Zr3NiSb7 (Pnma): theory against experiment

### Volume
| source | value | notes |
|---|---|---|
| measured | 22.50 Å³/atom | 295 K, diffraction |
| DFT-r2SCAN | 22.86 Å³/atom | calculated |